Formula	Symmetry	System	Theory	Remark	Result	experiment
zincblende zinc selenide	-	neutral Se-site vacancy, 32-atom supercell	PBE+D3(BJ)	-	computed widest gap in the density of states around EF 2.086 eV; computed gap between the highest occupied and lowest unoccupied levels 2.086 eV	undoped ZnSe (sphalerite, F-43m): band gap = 2.58 eV (at Γ)
Ge2SiN4	Cc, #9	neutral interstitial N, 28-atom supercell	mBJ	doubtful	computed widest gap in the density of states around EF 1.748 eV	-
Si2CO6	C2, #5	neutral H at an interstitial site, 36-atom supercell	DFT (PBE)	-	computed widest gap in the density of states around EF 2.960 eV; computed gap between the highest occupied and lowest unoccupied levels 1.858 eV	-
CdMgSSe	P3m1, #156	-	r²SCAN+D3(BJ)	-	computed widest gap in the density of states around EF 2.286 eV; computed gap between the highest occupied and lowest unoccupied levels 2.286 eV	-
Hf3SSe5	Cm, #8	neutral Hf-site vacancy (next to 1 S and 5 Se), 27-atom supercell	PBE+D3(BJ)	-	computed widest gap in the density of states around EF 0.528 eV; computed gap between the highest occupied and lowest unoccupied levels 0.000 eV	-
aluminum gallium nitride (Al2GaN3)	P3m1, #156	Mg atom occupying an Al lattice site (site 1 of 4), 1/16 substitution	HSE06 hybrid DFT	-	computed widest gap in the density of states around EF 3.976 eV; computed gap between the highest occupied and lowest unoccupied levels 0.000 eV; net spin magnetic moment per cell 1 Bohr magnetons; largest single-site spin moment (m_max) 0.204 Bohr magnetons	Al2GaN3 (alloy, P63mc): band gap = 4.87 eV (film, optical transmittance and reflectance)
LiH	R-3m	neutral Li vacancy, under -2.4% of biaxial strain in the (111) plane, 54-atom cell	DFT (PBEsol)	-	computed widest gap in the density of states around EF 2.823 eV; computed gap between the highest occupied and lowest unoccupied levels 0.000 eV	-
ordered W0.5Mo0.5O3	P4mm, #99	-	LAK	-	computed widest gap in the density of states around EF 0.676 eV; computed gap between the highest occupied and lowest unoccupied levels 0.676 eV	-
Sn2GeSSe5	-	In substituting for Sn (next to 2 S and 4 Se) in a sheet, 16.7% In	DFT (PBE)	doubtful: the moment doesn't fit the electron count, so bands are partly filled on this k-mesh	computed widest gap in the density of states around EF 0.496 eV; computed gap between the highest occupied and lowest unoccupied levels 0.000 eV	-
ZrGe2SiO8	C2/m	-	PBE0@PBE	-	computed widest gap in the density of states around EF 5.183 eV; computed gap between the highest occupied and lowest unoccupied levels 5.183 eV	-
Mg2Zn2S3Se	P3m1	Sb substituting for Se, 1 in 4	HSEsol	-	computed widest gap in the density of states around EF 1.534 eV; computed gap between the highest occupied and lowest unoccupied levels 0.000 eV	-
ordered SnS1.5Se0.5	P3m1, #156	Br atom occupying a S lattice site (site 2 of 3), 1-in-12 doping, with +1% equibiaxial strain parallel to (0001)	PBE+D3(BJ)	-	computed widest gap in the density of states around EF 0.541 eV; computed gap between the highest occupied and lowest unoccupied levels 0.000 eV	-
beta-lead(II) oxide	Pbcm, #57	Al atom occupying a Pb lattice site, 1/16 substitution	rVV10	-	computed widest gap in the density of states around EF 1.741 eV; computed gap between the highest occupied and lowest unoccupied levels 0.000 eV	undoped PbO (orthorhombic, Pbcm): band gap = 2.67 eV (300 K, indirect)
BiScSb2Te6	-	neutral Bi on the Te site (site 5 of 6) in a sheet, 20-atom supercell	HSE06 hybrid DFT	-	computed widest gap in the density of states around EF 1.119 eV; computed gap between the highest occupied and lowest unoccupied levels 0.000 eV	-
Ca4P2O	Fmmm, #69	at a (110) biaxial strain of +1.5%, indices referred to the ordered structure's axes	RPBE	-	computed widest gap in the density of states around EF 1.308 eV; computed gap between the highest occupied and lowest unoccupied levels 1.308 eV	-
ordered Hf0.5Zr0.5O2	Pc, #7	S atom occupying an O lattice site (site 4 of 4), 1/16 substitution	HSE06@PBE	-	computed widest gap in the density of states around EF 4.858 eV; computed gap between the highest occupied and lowest unoccupied levels 4.858 eV	-
cotunnite (lead chloride)	Pnma, #62	-	mBJ	-	computed widest gap in the density of states around EF 4.857 eV; computed gap between the highest occupied and lowest unoccupied levels 4.857 eV	band gap = 4.86 eV (orthorhombic, 5 K, from n=1 and n=2 excitons, assumed hydrogenic, exciton series)
SiGe	P3m1	As substituting for Ge (site 3 of 6), 1 in 18	GFN1-xTB (tight binding)	-	computed widest gap in the density of states around EF 0.275 eV; computed gap between the highest occupied and lowest unoccupied levels 0.000 eV	Si0.5Ge0.5 (alloy, amorphous): optical gap = 1.43 eV (film, hydrogenated a-Si,Ge:H, about 50 at.% Ge, magnetron sputtered, Tauc plot)
yttrium scandium aluminum nitride (Y2ScAlN4)	P2/m, #10	neutral Al-site vacancy, 32-atom supercell	DFT (PBE)	doubtful: the moment doesn't fit the electron count, so bands are partly filled on this k-mesh	computed widest gap in the density of states around EF 0.486 eV; computed gap between the highest occupied and lowest unoccupied levels 0.000 eV	-
CaLa2S4 (calcium lanthanum sulfide)	I-42d, #122	-	BLYP	-	computed widest gap in the density of states around EF 2.163 eV; computed gap between the highest occupied and lowest unoccupied levels 2.163 eV	CaLa2S4 (Th3P4 type, I-43d): band gap = 2.7 eV (powder)
alpha-lithium oxide	-	neutral interstitial O, 48-atom supercell	PBE0	-	computed widest gap in the density of states around EF 6.751 eV; computed gap between the highest occupied and lowest unoccupied levels 6.751 eV	undoped Li2O (Fm-3m): band gap = 8.0 eV (single crystal)
ordered ZnS0.5Se0.5	P3m1, #156	-	HSE06@PBE	-	computed widest gap in the density of states around EF 2.644 eV; computed gap between the highest occupied and lowest unoccupied levels 2.644 eV	-
ordered LiBr0.75Cl0.25	Pm-3m, #221	Te atom occupying a Br lattice site, 1/12 substitution	HSE06@PBE	-	computed widest gap in the density of states around EF 3.458 eV; computed gap between the highest occupied and lowest unoccupied levels 1.252 eV; net spin magnetic moment per cell 1 Bohr magnetons; largest single-site spin moment (m_max) 0.319 Bohr magnetons	-
ordered Hf0.25Zr0.75O2	I-42m, #121	neutral interstitial O, 24-atom supercell	revPBE	-	computed widest gap in the density of states around EF 4.004 eV; computed gap between the highest occupied and lowest unoccupied levels 4.004 eV	-